Simulation summary

compound & symmetry & case & functional & work function [eV] & lab value \\
\hline
FeB-type TiSi & Pnma & (001) surface & DFT (r2SCAN) & 3.95 & - \\
BaCuGa & P213 & (100) surface & DFT (r2SCAN) & 2.69 & - \\
LaBaS$_2$ (0001) surface & R$\bar{3}$m, rhombohedral & - & DFT (r2SCAN) & 2.51 & - \\
Al$_4$Ca (112) surface & I4/mmm, tetragonal & - & DFT (r2SCAN) & 3.98 & - \\
CoScSb (110) surface & F$\bar{4}$3m, cubic & - & DFT (r2SCAN) & 3.94 & - \\
AuW$_2$Ti (001) surface & P4$_2$/mmc, tetragonal & - & DFT (r2SCAN) & 4.19 & - \\
Al$_3$CuTi$_5$ (11$\bar{2}$2) surface & P6$_3$/mcm, hexagonal & - & DFT (r2SCAN) & 4.16 & - \\
Pd$_5$YLaSi$_2$ (102) surface & P4/mmm, tetragonal & - & DFT (r2SCAN) & 3.93 & - \\
HfSc$_2$N (10$\bar{1}$4) surface & R$\bar{3}$m, rhombohedral & - & DFT (r2SCAN) & 3.47 & - \\
Rh$_2$SrAs$_2$ (105) surface & I4/mmm, tetragonal & - & DFT (r2SCAN) & 3.27 & - \\
antiperovskite InLa$_3$N (110) surface & Pm$\bar{3}$m, cubic & - & DFT-PBEsol & 2.25 & - \\
Nb6CuTe & Pm-3 & (321) surface & DFT (r2SCAN) & 3.77 & - \\
CoNiSi4 & R-3m & (01-12) surface, no spin & DFT (r2SCAN) & 4.99 & - \\
Li2Ta5Ru3Ir3Al2Sn3 & C2 & (001) surface & DFT (r2SCAN) & 4.26 & - \\
NbKSe$_2$ (10$\bar{1}$) surface & P2$_1$/m, monoclinic & - & r²SCAN+rVV10 & 3.26 & - \\
gamma-CuTi (110) surface & - & - & DFT (r2SCAN) & 4.46 & - \\
Ni$_6$Co$_6$MnB (4$\bar{1}$$\bar{3}$2) surface & R$\bar{3}$, rhombohedral & - & DFT (r2SCAN) & 4.60 & - \\
ordered ScAs$_{0.5}$P$_{0.5}$ (10$\bar{1}$0) surface & P6$_3$/mmc, hexagonal & - & DFT (r2SCAN) & 4.67 & - \\
NbSe2 & P63/mmc & (0001) surface & vdW-DF-cx & 5.69 & NbSe2 (P63/mmc): work function 5.9 eV \\
Cu$_2$NS$_4$ (010) surface & Pca2$_1$, orthorhombic & - & r²SCAN+rVV10 & 5.15 & - \\
Ta$_2$SiC (10$\bar{1}$0) surface & P6$_3$/mmc, hexagonal & - & DFT (r2SCAN) & 4.02 & - \\
ZrMnAl & Imma & (110) surface & DFT (r2SCAN) & 3.96 & - \\
SrNbON & P63mc & (21-30) surface & DFT (r2SCAN) & 2.48 & - \\
Mo3N4 & P63/m & (21-30) surface & DFT (r2SCAN) & 5.04 & - \\